Simulation summary

HfSiC2 (R3m, rhombohedral) by HSE06@PBE -> calculated E_gap 2.0 eV
geikielite (MgTiO3) (R-3), (0001) surface, 13.9 Å film by DFT-PBEsol -> calculated E_gap 3.6 eV; vs experimental value: bulk MgTiO3 (R-3): band gap = 3.7 eV (298 K)
Sb, (11-20)-cut slab, approximately 11 Å thick, with Sn on the outermost Sb sites by HSEsol -> calculated E_gap 0.0 eV
ordered In0.5Al0.5Sb(11-20) slab (R3m, rhombohedral), 9.1 Å thick by HSE06@PBE -> calculated E_gap 1.4 eV
rock-salt AgCl (Fm-3m), (001) surface, 10.9 Å film by DFT-PBE -> calculated E_gap 1.1 eV; vs experimental value: bulk AgCl (Fm-3m): band gap = 3.0 eV
beta-MoSi2(0001) slab (P6222, hexagonal), 11.0 Å thick by SCAN -> calculated E_gap 0.0 eV
Na2H6SeSO10 (P1, triclinic) by DFT-PBEsol -> calculated E_gap 4.0 eV
ordered AlAs0.5Sb0.5(11-20) slab (P3m1, trigonal), 8.4 Å thick by DFT-HSE06 -> calculated E_gap 2.0 eV